Simulation summary

| Crystal | Symmetry | Case | observed | Method | Remark | Volume [Å³/atom] |
|---|---|---|---|---|---|---|
| In4Se5S | Cm | uniaxial [010] strain of +1.2% | - | r2SCAN+D3(BJ) | - | 25.6 |
| stannite copper cadmium tin sulfide | I-42m | uniaxial [001] strain of -1.2% | - | hybrid DFT (HSE06) | - | 21.5 |
| CeScSi | I4/mmm | biaxial ε∥ = -2%, (001) plane | unstrained CeScSi (I4/mmm): volume = 24.26 Å³/atom (diffraction) | SevenNet-0 (machine-learned potential) | - | 23.2 |
| B1 scandium monoselenide | - | biaxial ε∥ = +0.75%, (110) plane | unstrained ScSe (Fm-3m): volume = 20.09 Å³/atom (diffraction) | hybrid DFT (HSE06) | - | 20.3 |
| HgZn4S5 | I-4 | biaxial ε∥ = +0.8%, (001) plane | - | r2SCAN+SOC | - | 20.7 |
| cubic boron nitride | - | biaxial ε∥ = +0.5%, (111) plane | unstrained BN (F-43m): volume = 5.91 Å³/atom (diffraction) | DFT-PBEsol | - | 5.9 |
| BaPbF6 (barium hexafluoroplumbate) | R-3m | - | volume = 15.08 Å³/atom (diffraction) | DFT-PBEsol | - | 15.7 |
| CSe2 (carbon diselenide) | Cmce | P = 6 GPa | - | PET-OMAD-S+D3(BJ) (machine-learned potential) | doubtful: it relaxed to a cell whose proportions differ from the given one's by over 8% | 18.8 |
| Y4Au3Cd | P4/mmm | - | - | AM05 | - | 23.1 |
| TaPdGeSi | Pmn2_1 | - | - | optPBE-vdW | - | 16.6 |
| YRhPb | P4/nmm | - | - | PET-OMat-S (machine-learned potential) | - | 23.6 |
| KBiSe2 | R3m | at 3 GPa | KBiSe2 (R-3m) at ambient pressure: volume = 30.22 Å³/atom (298 K, diffraction) | DFT (r2SCAN) | - | 28.7 |
| ZrTiGe2O8 | Immm | P = 5 GPa | - | SG4 | - | 10.3 |
| Ca3BN3 | P4/mmm | - | volume = 14.78 Å³/atom (diffraction) | DFT-PBEsol | - | 14.3 |
| chalcopyrite CdSnSb2 | - | - | - | PET-OMAD-S (machine-learned potential) | - | 34.2 |
| Cu2InAlS4 | I-42m | uniaxial [001] strain of -4.5% | - | hybrid DFT (HSE06) | - | 19.7 |
| AgGeSeF | P4/nmm | - | - | N12 | - | 17.0 |
| Ag4Pt2GaSi | P-6m2 | - | - | hybrid DFT (HSE06) | - | 17.4 |
| CdHg3TeSe3 | Cm | - | - | DFT-PBEsol | - | 30.0 |
| BaCoNiSb2 | I-4m2 | - | - | SevenNet-0 (machine-learned potential) | - | 23.7 |
| Au7Cu | Fm-3m | - | - | DFT (r2SCAN) | - | 16.9 |
| SnGeSi6 | Cm | - | - | r2SCAN0 | - | 21.7 |
| PbMg2ZnSe4 | Pm | - | - | DFT-PBEsol | - | 26.6 |
| Cs2Li4Br5Cl | I-42m | - | - | DFT-PBEsol | - | 28.1 |
| HgGeF6 | R-3 | - | - | r2SCAN+rVV10 | - | 12.9 |
| MgTaZn | P4/nmm | - | - | DFT-PBEsol | - | 17.2 |
| Au5Sn | R32 | uniaxial [0001] strain of -0.75% | unstrained Au5Sn (R32): volume = 17.88 Å³/atom (diffraction) | hybrid DFT (HSE06) | - | 18.4 |
| B4N3As | P3m1 | +2.4% biaxial strain in the (0001) plane | - | BLYP | - | 8.4 |
| AgTlTe | Cmcm | - | AgTlTe (Pnma): volume = 27.63 Å³/atom (diffraction) | DFT (r2SCAN) | - | 28.8 |
| La2IrTe | R-3m | - | - | DFT-PBEsol | - | 29.1 |
| MgHg2SSe2 | P3m1 | - | - | DFT-PBEsol | - | 21.3 |
| MgAgP | P4/nmm | - | - | DFT (r2SCAN) | - | 17.6 |